Simulation summary

Calculations on fcc Ir (space group Fm-3m, cubic) with revPBE yield a density of states within about 0.4 eV of the Fermi level of 0.994 states/eV per atom.
With r2SCAN+rVV10, we obtain for HfTiNb2C2N2 (space group P3m1, trigonal) (superlattice, 1/1 stacking) a density of states within about 0.4 eV of the Fermi level of 0.233 states/eV per atom.
With PBE+D3(BJ), we obtain for NbWS2Te2 (space group R3m, rhombohedral) (superlattice, 2/2 stacking) (remark: doubtful) a density of states within about 0.4 eV of the Fermi level of 0.441 states/eV per atom.
Calculations on intermetallic Ag2CuAl (space group P4/mmm, tetragonal) with DFT (LDA) yield a density of states within about 0.4 eV of the Fermi level of 0.284 states/eV per atom.
Calculations on intermetallic HfTi (space group P-6m2, hexagonal) (superlattice, 1/1 stacking) with RPBE yield a density of states within about 0.4 eV of the Fermi level of 1.177 states/eV per atom.
With DFT-PBE, we obtain for intermetallic IrPd (space group Pmmn, orthorhombic) (superlattice, 2/2 stacking) a density of states within about 0.4 eV of the Fermi level of 1.138 states/eV per atom.
Calculations on intermetallic LiMg (space group P-6m2, hexagonal) (superlattice, 1/1 stacking) with DFT (LDA) yield a density of states within about 0.4 eV of the Fermi level of 0.458 states/eV per atom.
With DFT-PBEsol, we obtain for Pb4GeCSn2 (space group P-4m2) (1 + 1 superlattice) a density of states within about 0.4 eV of the Fermi level of 0.378 states/eV per atom.
Calculations on PtAg2Au2 (space group P2/m) (1 + 1 superlattice) with LAK yield a density of states within about 0.4 eV of the Fermi level of 0.322 states/eV per atom.
With DFT-r2SCAN, we obtain for LaPtGe (lanthanum platinum germanide) (space group I41md, tetragonal) a density of states within about 0.4 eV of the Fermi level of 0.590 states/eV per atom.
Calculations on TiMoN2 (space group P-6m2) with DFT-PBEsol yield a density of states within about 0.4 eV of the Fermi level of 0.335 states/eV per atom.
With DFT-r2SCAN, we obtain for Cu3TeSe (space group Pm, monoclinic) (superlattice, 2/2 stacking) a density of states within about 0.4 eV of the Fermi level of 0.405 states/eV per atom.
Calculations on cubic ZrN with WC yield a density of states within about 0.4 eV of the Fermi level of 0.314 states/eV per atom.
With LAK, we obtain for HfTiCO (space group R3m) a density of states within about 0.4 eV of the Fermi level of 0.350 states/eV per atom.
Calculations on intermetallic Ti2PdZn (space group P4/mmm, tetragonal) with DFT-r2SCAN yield a density of states within about 0.4 eV of the Fermi level of 1.004 states/eV per atom.
With PBE+D3(BJ), we obtain for Sn2TeSSe2 (space group Cm, monoclinic) (superlattice, 1/1 stacking) a density of states within about 0.4 eV of the Fermi level of 0.226 states/eV per atom.
With SCAN, we obtain for intermetallic Mo3Ir (space group Pm-3n, cubic) a density of states within about 0.4 eV of the Fermi level of 1.067 states/eV per atom.
With DFT-r2SCAN, we obtain for intermetallic AgSn (space group R-3m, rhombohedral) a density of states within about 0.4 eV of the Fermi level of 0.316 states/eV per atom.
With DFT-PBEsol, we obtain for Mn6AgZnCN (space group P4/mmm, tetragonal) (superlattice, 2/2 stacking) a density of states within about 0.4 eV of the Fermi level of 0.880 states/eV per atom, a spin polarisation near the Fermi level of -9.68 % and a largest spin moment on one atom of 3.138 μB.
Calculations on HfNbVTiSi8 (space group Cm, monoclinic) (superlattice, 1/1 stacking) with DFT-PBEsol yield a density of states within about 0.4 eV of the Fermi level of 0.455 states/eV per atom.
Calculations on face-centered cubic Al with DFT-PBEsol yield a density of states within about 0.4 eV of the Fermi level of 0.390 states/eV per atom, a Drude plasma energy (mean over directions) of 12.45 eV and a resistivity times mean free path, ρλ (mean over directions) of 5.013 10⁻¹⁶ Ω m². Experimentally, Al (Fm-3m) has a plasma energy of 15.2 eV (from fit of measured dielectric function to free-electron model, optical) and a product of resistivity and mean free path of 7.6 10⁻¹⁶ Ω m² (single crystal, by Fuchs' model, residual resistivity against thickness).
Calculations on Ti4Al2CN (space group P-3m1) (1 + 1 superlattice) with DFT-r2SCAN yield a density of states within about 0.4 eV of the Fermi level of 0.406 states/eV per atom.
Calculations on TiSiS4 (space group Cmmm, orthorhombic) with PW91 yield a density of states within about 0.4 eV of the Fermi level of 0.177 states/eV per atom.
With DFT-PBE, we obtain for CoNiSi2Ge2 (space group R-3m, rhombohedral) (superlattice, 4/4 stacking) a density of states within about 0.4 eV of the Fermi level of 0.268 states/eV per atom.
With DFT-PBEsol, we obtain for CoNiGeSi (space group Pm) (1 + 1 superlattice) a density of states within about 0.4 eV of the Fermi level of 0.427 states/eV per atom.
With DFT-PBE, we obtain for ScTaAlAs (space group Pm) a density of states within about 0.4 eV of the Fermi level of 0.364 states/eV per atom.
Calculations on Mo2As2O (space group R-3m, rhombohedral) with BLYP yield a density of states within about 0.4 eV of the Fermi level of 0.903 states/eV per atom.
With DFT-PBE, we obtain for Mg2CdP2 (magnesium cadmium phosphide) (space group P-4m2, tetragonal) a density of states within about 0.4 eV of the Fermi level of 0.100 states/eV per atom.
With rVV10, we obtain for AuBiPCl (space group R3m, rhombohedral) a density of states within about 0.4 eV of the Fermi level of 0.508 states/eV per atom.
With DFT (LDA), we obtain for CsCl-type LiAg (space group Pm-3m) a density of states within about 0.4 eV of the Fermi level of 0.297 states/eV per atom.
With DFT-PBEsol, we obtain for fcc Ni a density of states within about 0.4 eV of the Fermi level of 1.565 states/eV per atom, a spin polarisation near the Fermi level of -69.32 % and a largest spin moment on one atom of 0.664 μB. Experiment gives Ni (Fm-3m) an ordered moment of 0.6 μB (fcc, for Ni, 0 K, neutron diffraction).
With DFT-PBE, we obtain for intermetallic PtAu (space group Cmme, orthorhombic) (superlattice, 2/2 stacking) (remark: doubtful) a density of states within about 0.4 eV of the Fermi level of 0.750 states/eV per atom.